Computed values

r2SCAN run on tetragonal Cd₂GeN₄Si in I4̄2m, ε_biax = +1.5% in the (001) plane finished: strain perpendicular to the (001) plane = -1.304 %
r2SCAN run on tetragonal AuRhTa in I4mm, ε_biax = -2.4% in the (001) plane finished: mean atomic volume = 16.0 Å³/atom
LDA run on HfZr2Se6 in P-31m, P-31m order with 33% unlike pairs finished: theoretical band gap = 0.34 eV
SevenNet-l3i5+D3(BJ) (machine-learned potential) run on monoclinic ordered Al₀.₅Ga₀.₅Te in Cm finished: mean atomic volume = 30.6 Å³/atom
r2SCAN run on trigonal cadmium hexafluorozirconate in P3̄1c, lattice parameters set to ZnZrF₆ values finished: average nearest-neighbor distance = 2.030 Å, ⟨d⟩ from the Cd site to its 6 NNs = 2.199 Å
SevenNet-l3i5 (machine-learned potential) run on trigonal As₄B₃Ga₃P₂ in P3m1 finished: formation energy = -0.07 eV/atom
MACE-MPA-0 (machine-learned potential) run on orthorhombic Fe₇Mn in Cmmm finished: mean atomic volume = 11.7 Å³/atom
BEEF-vdW run on tetragonal Rh₂TaV₅ in P4̄m2, (001) plane strained biaxially by +2%, remaining dimensions unchanged finished: energy relative to the unstrained structure = 17.06 meV/atom, average of the two in-plane principal stresses (tension taken as positive) = 9.399 GPa
PBE0 run on monoclinic Ag₂Li₂S₄Ti in Cm finished: theoretical band gap = 3.36 eV
MACE-MPA-0 (machine-learned potential) run on CaCu5-type LaCo5 in P6/mmm finished: mean atomic volume = 14.6 Å³/atom [observed: volume 14.96 Å³/atom (diffraction)]
MACE-MPA-0 (machine-learned potential) run on tetragonal Pt₆TiY in P4/mmm finished: K0 = 216 GPa
r2SCAN+rVV10 run on trigonal Pt₃Se₅Te₃Zr in P3m1 finished: mean atomic volume = 23.6 Å³/atom
PBEsol+DMFT run on Ni5GaSe2 in I4/mmm, -1% biaxial strain in the (001) plane finished: maximum PM-phase persistent d-shell moment = 0.079 μ_B, maximum instantaneous local moment of a d shell = 1.025 μ_B, quasiparticle mass enhancement = 1.404
PBEsol run on orthorhombic Co₅NbNiTi in Pmm2, lattice parameters set to TiNbCo₅Al values finished: net spin moment = 0.41 μ_B/atom
PET-OMAD-S (machine-learned potential) run on okayamalite (B₂Ca₂O₇Si) finished: mean atomic volume = 10.1 Å³/atom [observed: volume 10.19 Å³/atom (diffraction)]
LDA (VWN) run on tetragonal GaLiPtTi in P4₂/mmc finished: N(E) within ~0.4 eV of EF = 0.542 states/eV per atom